Simulation summary

Formula	Space group	System	Theory	Remark	Result	lab value
GeSSe	P-3m1	-	DFT-HSE06	-	calculated bandgap 0.69 eV	-
Sc4InAl	P-6m2	-	MACE-MPA-0 (machine-learned potential)	-	Voigt–Reuss–Hill shear modulus 47.14 GPa; Hill-averaged Young's modulus 114.9 GPa; single-crystal elastic constant C11 128.0 GPa; single-crystal elastic constant C12 45.44 GPa; single-crystal elastic constant C13 32.51 GPa; single-crystal elastic constant C33 136.2 GPa	-
ZnCdAl2Cl8	P1	-	optB88-vdW	doubtful	hole effective mass (harmonic mean over directions) 2.935 mₑ	-
Au2Pd2In	C2/m	-	DFT-HSE06	-	enthalpy of formation -0.41 eV per atom	-
Hf3NbC4	Cmmm	-	DFT-HSE06	-	DOS near EF (about ±0.2 eV) 0.157 states/eV per atom; Voigt–Reuss–Hill shear modulus 216.4 GPa; Hill-averaged Young's modulus 512.1 GPa; Hill-averaged Poisson ratio 0.183; longitudinal wave speed cL in a polycrystal 6.926 km s⁻¹; transverse sound velocity vt of the polycrystalline aggregate 4.313 km s⁻¹	-
HfTaGaC	P-3m1	+0.5% biaxial strain in the (11-20) plane	PET-MAD-S 1.6 (machine-learned potential)	without LO-TO splitting	ω_max(Γ) 600 cm⁻¹	-
Ta2WCB2	Amm2	-	DFT-r2SCAN	-	DOS near EF (about ±0.2 eV) 0.515 states/eV per atom; Drude plasma energy ħω_p averaged over directions 4.036 eV; orientationally averaged ρλ figure of merit 12.48 10⁻¹⁶ Ω m²	-
Sr3InO	Pm-3m	(001) plane strained biaxially by +1%	revTPSS	-	volume 28.3 Å^3/atom	-
PdSn2	Fm-3m	-	DFT-r2SCAN	-	volume 22.7 Å^3/atom	PdSn2 (I41/acd): volume 21.37 Å³/atom (diffraction)
LaGaSe2	P21	at 2 GPa	HISS+SOC	-	calculated bandgap 1.25 eV	-
Li2AlGaS3Se	P1	-	DFT-HSE06	-	calculated bandgap 4.32 eV	-
BaBeAsH	P3m1	-	DFT-r2SCAN	-	crystallographic density Dx 4.982 g/cm³; average nearest-neighbour interatomic distance 1.955 Å; lattice constant a 4.129 Å; cell length c 5.017 Å; mean Ba-site bond distance (CN = 3) 2.502 Å	-
vanadium metal (V)	P6/mmm	-	DFT-r2SCAN	-	frequency of the lowest Γ-point optical mode (negative values denote imaginary frequencies) -188.2 cm⁻¹	-
Na2LiInBrCl5	P1	-	PET-MAD-S 1.6 (machine-learned potential)	-	volume 25.7 Å^3/atom	-
InAl3AsSb3	R3m	-	DFT-HSE06	-	enthalpy of formation -0.32 eV per atom	-
Ti4AuZn	P4/mmm	-	DFT (LDA)	doubtful: it includes the strain energy of another functional's geometry	enthalpy of formation -0.28 eV per atom	-
NbPdGa	P63/mmc	-	DFT-r2SCAN	-	ρλ product along [001] 5.448 10⁻¹⁶ Ω m²	-
Ag2ZnGeTe2Se2	P1	-	vdW-DF-C09	-	calculated bandgap 0.41 eV	-
NaRhSe2	P-3m1	-	DFT-r2SCAN	-	enthalpy of formation -0.86 eV per atom	-
V4W	R-3m	at 12 GPa	PET-OMAD-S (machine-learned potential)	without LO-TO splitting	ω_max(Γ) 283 cm⁻¹	-
Sc3ZnAl2	P4/mmm	(110) plane strained biaxially by -3%	SCAN+rVV10	-	volume 17.8 Å^3/atom	-
MgZnGe	F-43m	-	DFT-HSE06	-	Hill-averaged Poisson ratio 0.299; longitudinal wave speed cL in a polycrystal 4.555 km s⁻¹; transverse sound velocity vt of the polycrystalline aggregate 2.439 km s⁻¹; Debye temperature ΘD from the average sound velocity 304.5 K	-
wurtzite AlN	P63mc	+1% uniaxial strain along [0001], other dimensions held	DFT-r2SCAN	-	frequency of the lowest Γ-point optical mode (negative values denote imaginary frequencies) 247.4 cm⁻¹	-
niobium monoarsenide (NbAs)	I41md	-	DFT-r2SCAN	-	Voigt–Reuss–Hill shear modulus 96.82 GPa; Hill-averaged Young's modulus 244.6 GPa; single-crystal elastic constant C11 292.5 GPa; single-crystal elastic constant C12 142.1 GPa; single-crystal elastic constant C13 114.7 GPa; single-crystal elastic constant C33 236.7 GPa	-